Simulation summary

When α-molybdenum diboride (#191) is calculated with SCAN, the average DOS within approximately ±0.2 eV of the Fermi level is 0.472 states/eV per atom and the average Fermi velocity is 6.787 10⁵ m/s. We ran DFT (LDA) on trigonal Zn2SeTe (#156) and found that its elastic constant C13 is 35.03 GPa, its elastic constant C33 is 121.1 GPa, its elastic constant C44 is 22.60 GPa, its Poisson's ratio (Voigt–Reuss–Hill average) is 0.305, its longitudinal wave speed c_L in a polycrystal is 4.147 km/s and its polycrystalline shear wave velocity is 2.198 km/s. When rhombohedral Ga3Al4As7 (#160) (R3m order with 29% unlike pairs) is calculated with GFN1-xTB (tight binding), the bulk modulus K is 63 GPa. We ran DFT-PBE on fluorite-type cobalt disilicide (-0.5% uniaxial strain along [111]) and found that its average volume per atom is 12.8 Å^3/atom. Experiment gives unstrained CoSi2 (Fm-3m) a volume of 12.87 Å³/atom (diffraction).